First-principles data

| Formula | Space group | System | experiment | Functional | Computed band gap [eV] |
|---|---|---|---|---|---|
| Nb1 Se4 Tl3 | I-43m | - | - | HSE06 | 2.6 |
| B2 H7 K1 | Pbca | - | - | DD-r²SCANH | 10.3 |
| Mg5 Mn2 O8 | Immm | - | - | r²SCAN+U | 1.1 |
| Cl4 Rb1 Tl1 | I4$_1$/a | - | - | HSE06 | 3.8 |
| Na$_3$VO$_4$ (trisodium vanadate) | P6$_3$mc | start: r²SCAN | - | GW (G0W0@r²SCAN) | 6.7 |
| Ag1 Cl3 Mn1 | R3c | - | - | HSE06 | 4.4 |
| Ga1 Li1 S4 Si1 | I-4 | - | Ga1 Li1 S4 Si1 (monoclinic): band gap = 4.11 eV (single crystal) | HSEsol | 4.4 |
| K$_2$PdCl$_4$ (potassium tetrachloropalladate) | P4/mmm | - | optical gap = 1.83 eV (single crystal, 8 K, optical absorption) | PBE | 1.5 |
| ScF3 | Pnma | - | - | HSE06 | 8.3 |
| Au1 Ca2 N1 | Cmcm | - | - | HSE06 | 0.0 |
| C2 Cl3 O2 Pt2 | P1 | without spin polarization | - | r²SCAN+D4 | 1.5 |
| wurtzite magnesium telluride | - | - | band gap = 3.49 eV (β, wurtzite, direct) | HSE06 | 3.4 |
| O4 Th1 V1 | I4$_1$/amd | - | - | HSE06 | 2.5 |
| Cs1 H1 Pd1 | Cmcm | - | - | HSE06 | 2.1 |
| F4 In1 Mo1 | I4$_1$md | - | - | r²SCAN+U | 2.6 |
| Co3 Ge5 La2 | Ibam | - | - | PBE | 0.0 |